Compound & Space group & System & Theory & Remark & Result & experimental value \\
\hline
Zn$_3$Hg$_3$Se$_4$Te$_2$ & Cm, No. 8 & at 1 GPa & DFT (PBEsol) & - & wavenumber of the lowest-lying optical phonon at the Brillouin zone centre (negative if imaginary) 17.55 cm⁻¹ & - \\
K2SrZn2S4 & C2/m & - & DFT (PBEsol) & - & B$_0$ 25 GPa & - \\
Re-Pt compound RePt$_3$ & I4/mmm, No. 139 & - & HISS & - & Debye temperature (elastic) 371.8 K & - \\
magnesium tin antimonide (MgSn$_2$Sb$_2$) & Cmc2$_1$, No. 36 & - & r2SCAN meta-GGA & - & N(E) within ~0.2 eV of E$_F$ 0.170 states/eV per atom; Voigt–Reuss–Hill shear modulus 11.55 GPa; polycrystalline Young's modulus (Hill) 30.63 GPa; Poisson's ratio (Hill) 0.326; longitudinal wave velocity of the polycrystalline aggregate 2.796 km s⁻¹; transverse wave speed c$_T$ in a polycrystalline solid 1.420 km s⁻¹ & - \\
GaIn$_2$AsSb$_2$ & P$\bar{4}$m2, No. 115 & at 2 GPa & HSE06 hybrid DFT & - & cell volume per atom 29.7 Å^3/atom & - \\
titanium tin oxide (TiSn$_2$O$_6$) & P$\bar{3}$1m, No. 162 & - & TM & - & enthalpy of formation -2.15 eV atom⁻¹ & - \\
NaC$_2$O$_2$ & C2/m, No. 12 & - & DFT (PBEsol) & without LO-TO splitting & maximum zone-center phonon frequency (no LO-TO splitting) 1825 cm⁻¹ & - \\
ScAgZrS4 & Imma & - & r2SCAN meta-GGA & without LO-TO splitting & maximum zone-center phonon frequency (no LO-TO splitting) 362 cm⁻¹ & - \\
Ca3Sb2S4Te2 & R-3m & +1.5% biaxial strain in the (0001) plane & rVV10 & without LO-TO splitting & maximum zone-center phonon frequency (no LO-TO splitting) 291 cm⁻¹ & - \\
sodium thallium barium bromide (NaTlBa$_2$Br$_6$) & R3, No. 146 & - & r2SCAN meta-GGA & - & density 4.072 g/cm³; mean NN distance 3.082 Å; unit-cell parameter a 8.085 Å; c-axis lattice parameter 21.21 Å; Na-site bond length averaged over the 6 nearest neighbours 3.028 Å & - \\
MoV2C2 & R-3m & - & HSE06 hybrid DFT & - & cell volume per atom 10.5 Å^3/atom & - \\
Hg2Cd3S2Te3 & R3m & - & PET-OMat-S (machine-learned potential) & - & enthalpy of formation -0.33 eV atom⁻¹ & - \\
scandium manganese silicide (ScMn$_2$Si$_2$) & I4/mmm, No. 139 & - & LDA+U & - & cell volume per atom 13.8 Å^3/atom & - \\
Nb-Au compound NbAu$_5$ & Cmmm, No. 65 & - & r2SCAN meta-GGA & - & unit-cell parameter a 4.386 Å; lattice parameter b 12.05 Å; c-axis lattice parameter 4.006 Å; density 16.91 g/cm³; mean NN distance 2.810 Å; shortest center-to-vertex distance in the Au coordination polyhedron 2.808 Å & - \\
zinc aluminum selenide (Zn$_2$Al$_2$Se$_5$) & P$\bar{3}$m1, No. 164 & - & HSE06+D3 & without LO-TO splitting & maximum zone-center phonon frequency (no LO-TO splitting) 478 cm⁻¹ & - \\
Sr2SnBi2 & Cmc21 & - & PBEsol+D3 & - & computed VBM–CBM gap 0.00 eV & - \\
Rb2TlPO4 & Imm2 & - & PBEsol0 & - & computed smallest valence-to-conduction band gap at the same k-point 5.869 eV & - \\
Zr4Cu & I4/mmm & - & HSE06 hybrid DFT & - & N(E) within ~0.2 eV of E$_F$ 0.747 states/eV per atom & - \\
W-Cu-Sn compound WCu$_6$Sn & P4/mmm, No. 123 & - & r2SCAN meta-GGA & - & density 10.62 g/cm³; mean NN distance 2.568 Å; unit-cell parameter a 4.158 Å; c-axis lattice parameter 6.180 Å; Cu-site bond length averaged over the 12 nearest neighbours 2.707 Å & - \\
Zn$_3$MgS$_2$Se$_2$ & Pm, No. 6 & - & SCAN+rVV10 & - & enthalpy of formation -1.00 eV atom⁻¹ & - \\
Heusler AlCu$_2$Ti & - & +1.5% uniaxial strain along [110] & PET-OMat-S (machine-learned potential) & - & cell volume per atom 13.7 Å^3/atom & unstrained AlCu2Ti (Fm-3m): volume 13.66 Å³/atom (diffraction) \\
calcium iron lead oxide (Ca$_3$Fe$_2$PbO$_9$) & P$\bar{3}$m1, No. 164 & - & PET-OMat-S (machine-learned potential) & doubtful: it relaxed to a cell whose proportions differ from the given one's by over 8% & cell volume per atom 12.8 Å^3/atom & - \\
strontium magnesium phosphide (SrMg$_2$P$_2$) & P$\bar{3}$m1, No. 164 & - & DFT (PBEsol) & - & wavenumber of the lowest-lying optical phonon at the Brillouin zone centre (negative if imaginary) 130.4 cm⁻¹; average κ$_L$ at 300 K 6.839 W/m-K; phonon thermal conductivity κ$_{ph}$ in the plane normal to c at 300 K 7.256 W/m-K; phonon thermal conductivity along the c-axis at 300 K 6.003 W/m-K; average κ$_L$ at 300 K (isotopically pure) 6.924 W/m-K & - \\
cesium potassium thallium fluoride (Cs$_2$KTlF$_4$) & Cm, No. 8 & - & DFT (PBEsol) & - & B$_0$ 18 GPa & - \\
Mg-Pd-In compound Mg$_4$PdIn & I422, No. 97 & - & r2SCAN meta-GGA & - & enthalpy of formation -0.29 eV atom⁻¹ & - \\
Ge$_7$Si & Cm, No. 8 & +6.75% shear strain between [100] and [010] & r2SCAN meta-GGA & - & strain energy per atom 15.30 meV/atom; shear stress component 3.230 GPa & - \\
tungsten molybdenum sulfide (WMo$_3$S$_8$) & P$\bar{6}$m2, No. 187 & - & HSE06+D3(BJ) & without LO-TO splitting & maximum zone-center phonon frequency (no LO-TO splitting) 506 cm⁻¹ & - \\
RbCsAs$_2$F$_8$ & C2, No. 5 & - & DFT (PBEsol) & - & cell volume per atom 20.1 Å^3/atom & - \\
GaAl3P3As & Amm2 & - & DFT (PBEsol) & doubtful & total (electronic + ionic) dielectric constant 11.4 & - \\
barium titanium palladium oxide (Ba$_2$TiPdO$_6$) & Fm$\bar{3}$m, No. 225 & - & r2SCAN meta-GGA & doubtful & directionally averaged hole effective mass (harmonic mean) 2.912 m0 & - \\
BeZnSi2P4 & I-4 & - & HSE06 hybrid DFT & - & computed smallest valence-to-conduction band gap at the same k-point 1.993 eV; directionally averaged hole effective mass (harmonic mean) 0.309 m0 & - \\
Ba2CrTaSO5 & I4mm & - & DFT (PBEsol) & not the ground state & enthalpy of formation -2.49 eV atom⁻¹ & - \\